Calculated properties

1. monoclinic Au$_6$CuFe$_2$ (space group C2/m): r2SCAN+SOC total magnetic moment per atom 0.75 Bohr magnetons per atom
2. AlB2-type CrB2 (space group P6/mmm), +3% biaxial strain in the (0001) plane, other dimensions held: HSE06 total magnetic moment per atom 0.74 Bohr magnetons per atom
3. trigonal Cl$_6$CrCuRb$_2$ (space group P-3m1), ↑↑↓ spin order: ωB97X total magnetic moment per atom 0.10 Bohr magnetons per atom
4. trigonal Co$_3$CuInSb (space group P3m1): N12 total magnetic moment per atom 0.15 Bohr magnetons per atom
5. hexagonal iron(II) oxide (space group P6$_3$mc), lattice parameters set to CoO values: r2SCAN+SOC total magnetic moment per atom 2.00 Bohr magnetons per atom
6. hexagonal manganese diboride (space group P6/mmm), lattice parameters set to NbB$_2$ values: WC total magnetic moment per atom 0.97 Bohr magnetons per atom [experiment: unstrained MnB2 (AlB2 type, P6/mmm): saturation moment per atom = 0.0633 μB]
7. monoclinic C$_4$H$_8$CuN$_2$O$_4$ (space group P2$_1$/c), at a pressure of 4 GPa: r2SCAN+D3(BJ) total magnetic moment per atom 0.05 Bohr magnetons per atom
8. tetragonal LaNiO$_2$ (space group P4/mmm): r2SCAN+SOC total magnetic moment per atom 0.23 Bohr magnetons per atom
9. SnCu3O4 (space group Fmm2): HSE06 total magnetic moment per atom 0.13 Bohr magnetons per atom
10. tetragonal CoCu$_4$Ni$_5$ (space group P4/mmm): SCAN+rVV10 total magnetic moment per atom 0.42 Bohr magnetons per atom
11. CrRhAs (space group P-62m), spins up-up-down: PBEsol total magnetic moment per atom 0.37 Bohr magnetons per atom
12. rhombohedral Cr$_2$MgO$_6$Ta (space group R3), lattice parameters set to MgV$_2$TaO$_6$ values: r2SCAN total magnetic moment per atom 0.70 Bohr magnetons per atom
13. Cr3Co (space group Pm-3n), +1.6% uniaxial strain along [001]: HSEsol total magnetic moment per atom 0.74 Bohr magnetons per atom
14. tetragonal AlCo$_2$GaIr$_4$ (space group P4/mmm): LDA total magnetic moment per atom 0.68 Bohr magnetons per atom
15. trigonal Co$_2$Ge$_3$SiZr$_5$ (space group P3m1): PBEsol+SOC total magnetic moment per atom 0.08 Bohr magnetons per atom
16. hexagonal HgNiSn$_2$U$_2$ (space group P-6m2): HSE06 total magnetic moment per atom 1.13 Bohr magnetons per atom
17. MnRhCl6 (space group C2), spins 120° spiral: HSE06 total magnetic moment per atom 0.00 Bohr magnetons per atom
18. tetragonal Ba$_3$Ni$_2$O$_{12}$P$_2$Sr (space group P-4m2): r2SCAN+rVV10 total magnetic moment per atom 0.30 Bohr magnetons per atom
19. La2Fe2O3S2 (space group I4/mmm): HSE06 total magnetic moment per atom 0.89 Bohr magnetons per atom
20. tetragonal CoGeMn$_2$ (space group P4/mmm), under biaxial strain of +1.5% in the (001) plane: HSE12 (remark: doubtful: it relaxed to a cell whose proportions differ from the given one's by over 8%) total magnetic moment per atom 2.62 Bohr magnetons per atom [experiment: unstrained CoGeMn2 (F-43m): saturation moment per atom = 0.7475 μB (polycrystal, 5 K, SQUID)]
21. L12-ordered Fe$_3$Pt, (111) plane strained biaxially by +1%, remaining dimensions unchanged: r2SCAN total magnetic moment per atom 2.34 Bohr magnetons per atom [experiment: unstrained Fe3Pt (Cu3Au type, Pm-3m): saturation moment per atom = 2.24 μB (0 K, ordered state)]
22. cubic Ni$_7$Sn (space group Fm-3m), at a pressure of 4.5 GPa: r2SCAN total magnetic moment per atom 0.45 Bohr magnetons per atom
23. α-MnMoO4-type CrVO4 (space group C2/m), at 1.5 GPa: r2SCAN total magnetic moment per atom 0.50 Bohr magnetons per atom
24. tetragonal Co$_6$Sc$_4$TaZr (space group I4/mmm): HSE12s total magnetic moment per atom 0.32 Bohr magnetons per atom
25. tetragonal Mn$_2$Ni$_5$Pd$_3$ (space group P4/mmm): optPBE-vdW total magnetic moment per atom 1.02 Bohr magnetons per atom
26. CoPtAl2 (space group P21): LDA total magnetic moment per atom 0.00 Bohr magnetons per atom
27. FeCo2Pt4Ni (space group P2/m): N12 total magnetic moment per atom 1.05 Bohr magnetons per atom
28. Pd3NiAu2 (space group P4/mmm), on the lattice of Pd3NiCu2: PBEsol+SOC total magnetic moment per atom 0.15 Bohr magnetons per atom
29. orthorhombic Fe$_2$MnSi$_3$ (space group Cmmm), lattice parameters set to MnFe$_2$Ge$_3$ values: r2SCAN total magnetic moment per atom 1.02 Bohr magnetons per atom
30. tetragonal Se$_4$VZn$_2$ (space group I-4), under biaxial strain of +1.2% in the (001) plane: PBEsol total magnetic moment per atom 0.14 Bohr magnetons per atom
31. RbFeGaF6 (space group P312), +2.4% shear strain between [0001] and [1-100]: PBEsol total magnetic moment per atom 0.44 Bohr magnetons per atom
32. tetragonal FeNiPt$_6$ (space group P4/mmm): optB88-vdW total magnetic moment per atom 0.17 Bohr magnetons per atom